As measured, BiTe (Fm-3m) has a volume of 33.85 Å³/atom (diffraction).
Q: What does GGA-PBEsol give for BiTe [Fm-3m]?
A: The V/N is 32.7 Å3/atom.

Task: estimate the GGA-PBEsol result for Pb2AgCuS2F2 [P-4m2].
Answer: V/N 17.5 Å3/atom